First-principles data

1. Cu32Ba16O31Se [Imm2]: DFT-HSE06 calculated band gap with spin-orbit coupling 2.57 eV, density 5.85 g/cm³, energy above competing phases 13 meV/atom
2. Lu16NbV15O64 [I-4m2]: DFT-HSE06 calculated band gap with spin-orbit coupling 4.53 eV
3. Mg8Al8O7N8Se [P1]: DFT-HSE06 calculated band gap with spin-orbit coupling 4.07 eV, density 3.19 g/cm³, energy above competing phases 139 meV/atom
4. ordered Mg0.125Zn0.875SiSb0.5As1.5 [P1]: r²SCANh calculated band gap with spin-orbit coupling 1.41 eV, density 4.72 g/cm³, energy above competing phases 43 meV/atom
5. Rh7LaBa8F40 [P-1]: DFT-HSE06 calculated band gap with spin-orbit coupling 2.90 eV
6. Ti3Zr4Pb8GeO24 [I4mm]: r²SCANh calculated band gap with spin-orbit coupling 3.19 eV, density 8.22 g/cm³, energy above competing phases 47 meV/atom
7. Be8ZrSi7As4P12 [P1]: DFT-HSE06 calculated band gap with spin-orbit coupling 1.71 eV, density 3.05 g/cm³, energy above competing phases 85 meV/atom
8. Sn7Ti16HfO48 [C2/m]: r²SCANh calculated band gap with spin-orbit coupling 3.39 eV, density 5.49 g/cm³, energy above competing phases 47 meV/atom
9. Ag40ZrSi7O32 [Cm]: r²SCANh calculated band gap with spin-orbit coupling 1.52 eV, density 7.45 g/cm³, energy above competing phases 27 meV/atom
10. ordered BaMg0.125Zn1.875O3 [Fmm2]: r²SCANh calculated band gap with spin-orbit coupling 3.03 eV, density 6.53 g/cm³, energy above competing phases 27 meV/atom
11. Ti12MgSr7O32 [Cm]: DFT-HSE06 calculated band gap with spin-orbit coupling 4.15 eV, density 4.21 g/cm³, energy above competing phases 47 meV/atom
12. Ag4In4TeO32Se7 [Cm]: r²SCANh calculated band gap with spin-orbit coupling 2.24 eV, density 4.89 g/cm³, energy above competing phases 28 meV/atom
13. ordered Ga0.875Al0.125Sb [F-43m]: DFT-HSE06 calculated band gap with spin-orbit coupling 0.69 eV
14. Zn32O16SeS15 [I-4]: r²SCANh calculated band gap with spin-orbit coupling 2.37 eV, density 4.95 g/cm³, energy above competing phases 73 meV/atom
15. Al16TlSb15O48 [R3]: DFT-HSE06 calculated band gap with spin-orbit coupling 2.52 eV
16. catamarcaite (Cu6GeWS8): DFT-HSE06 calculated band gap with spin-orbit coupling 2.04 eV
17. Al12Ag12TeSe12S11 [P1]: r²SCANh calculated band gap with spin-orbit coupling 2.51 eV, density 4.55 g/cm³, energy above competing phases 11 meV/atom
18. Nb4Cu11LiTe16 [I-42m]: HSEsol calculated band gap with spin-orbit coupling 1.43 eV, density 6.17 g/cm³, energy above competing phases 15 meV/atom
19. Ag40ScSb7S32 [Cm]: r²SCANh calculated band gap with spin-orbit coupling 1.48 eV, density 6.07 g/cm³, energy above competing phases 27 meV/atom
20. Ag8BiGa7Te8S8 [P1]: HSEsol calculated band gap with spin-orbit coupling 1.46 eV, density 5.76 g/cm³, energy above competing phases 58 meV/atom
21. LuGa3N20O56 [I-4]: HSE06+D3 calculated band gap with spin-orbit coupling 3.89 eV, density 2.43 g/cm³, energy above competing phases 3 meV/atom
22. Cs10SbAsS8Cl4 [Imm2]: HSEsol calculated band gap with spin-orbit coupling 3.44 eV, density 3.38 g/cm³, energy above competing phases 48 meV/atom
23. ordered ZnSn0.125Si0.875Sb0.5As1.5 [P1]: r²SCANh calculated band gap with spin-orbit coupling 1.33 eV, density 4.97 g/cm³, energy above competing phases 42 meV/atom
24. ordered MgSn0.9375Si0.0625O3 [R3]: r²SCANh calculated band gap with spin-orbit coupling 4.43 eV, density 5.58 g/cm³, energy above competing phases 31 meV/atom
25. ordered SrZr0.2Ti0.8O3 [R-3m]: DFT-HSE06 calculated band gap with spin-orbit coupling 3.51 eV; vs lab value: SrZr0.2Ti0.8O3 (alloy, Pm-3m): band gap 3.19 eV (nanostructure, UV-visible absorption onset)
26. Ga24Si5CO48 [P2/m]: r²SCANh calculated band gap with spin-orbit coupling 3.55 eV, density 5.30 g/cm³, energy above competing phases 117 meV/atom
27. ordered Rb2LiIn0.125Al0.875H6 [C2/m]: r²SCANh calculated band gap with spin-orbit coupling 3.42 eV, density 2.50 g/cm³, energy above competing phases 7 meV/atom
28. Sn8Ti15GeO48 [C2]: r²SCANh calculated band gap with spin-orbit coupling 3.34 eV, density 5.45 g/cm³, energy above competing phases 50 meV/atom
29. InBi7Ag8K8Cl40 [P-1]: HSEsol calculated band gap with spin-orbit coupling 2.77 eV, density 3.53 g/cm³, energy above competing phases 15 meV/atom
30. Bi8Cd16TaSb7O48 [R3]: r²SCANh calculated band gap with spin-orbit coupling 3.03 eV, density 7.99 g/cm³, energy above competing phases 35 meV/atom
31. Zr16MgPb15O48 [Imm2]: DFT-HSE06 calculated band gap with spin-orbit coupling 3.75 eV, density 7.70 g/cm³
32. PbCd16Be7O24 [Pm]: r²SCANh calculated band gap with spin-orbit coupling 1.06 eV, density 6.72 g/cm³, energy above competing phases 131 meV/atom